DFT results

AgCuIn$_{4}$ [I422, #97] by SevenNet-0 (machine-learned potential) => ΔE$_{f}$ -0.01 eV atom⁻¹
TlIn2P3 [P3m1] by MACE-MPA-0 (machine-learned potential) => ΔE$_{f}$ -0.09 eV atom⁻¹
Na$_{3}$I$_{2}$Br [P$\bar{6}$m2, #187] by PBE+D3(BJ) (remark: doubtful: it includes the strain energy of another functional's geometry) => ΔE$_{f}$ -1.71 eV atom⁻¹
ThPdSn [F$\bar{4}$3m, #216] by PET-OMat-S (machine-learned potential) => ΔE$_{f}$ -0.88 eV atom⁻¹
Al4B2O [Cm] by WC (remark: doubtful: it includes the strain energy of another functional's geometry) => ΔE$_{f}$ -0.30 eV atom⁻¹
MnP-type NiSi [Pnma] by WC (remark: doubtful: it includes the strain energy of another functional's geometry) => ΔE$_{f}$ -0.57 eV atom⁻¹ [observed: formation enthalpy = -86.3 kJ/mol, or -0.447 eV/atom]
K$_{2}$TaNbO$_{6}$ [R3m, #160] by optB86b-vdW (remark: doubtful: it includes the strain energy of another functional's geometry) => ΔE$_{f}$ -2.78 eV atom⁻¹
HfSnO$_{4}$ [P2$_{1}$/m, #11] by SCAN (remark: doubtful: it includes the strain energy of another functional's geometry) => ΔE$_{f}$ -2.83 eV atom⁻¹
α-quartz SiO2 [P3121] by DFT-PBE (remark: doubtful: it includes the strain energy of another functional's geometry) => ΔE$_{f}$ -2.68 eV atom⁻¹ [observed: formation enthalpy = -910.86 kJ/mol, or -3.1468 eV/atom (trigonal, 298 K)]
TlTiPSe5 [C2/m] by DFT (r2SCAN) (remark: doubtful: it includes the strain energy of another functional's geometry) => ΔE$_{f}$ -0.67 eV atom⁻¹
CaAl$_{2}$Si$_{2}$ [P$\bar{3}$m1, #164] by DFT (LDA) (remark: doubtful: it includes the strain energy of another functional's geometry) => ΔE$_{f}$ -0.32 eV atom⁻¹
TaAs$_{2}$ [C2/m, #12] by PET-OMat-S (machine-learned potential) => ΔE$_{f}$ -0.41 eV atom⁻¹
AlNbTe4 [P2/m], sheet, 1 layer by DFT (LDA) (remark: doubtful: it includes the strain energy of another functional's geometry) => ΔE$_{f}$ -0.22 eV atom⁻¹
TlBi$_{2}$ [P6/mmm, #191] by PET-OMAD-S (machine-learned potential) => ΔE$_{f}$ -0.04 eV atom⁻¹
Ta3NbCr2N6 [P3] by SevenNet-0 (machine-learned potential) => ΔE$_{f}$ -0.72 eV atom⁻¹
Cd$_{2}$Mg$_{5}$Hg$_{3}$S$_{8}$TeSe [Pm, #6] by PBE+D3(BJ) (remark: doubtful: it includes the strain energy of another functional's geometry) => ΔE$_{f}$ -0.85 eV atom⁻¹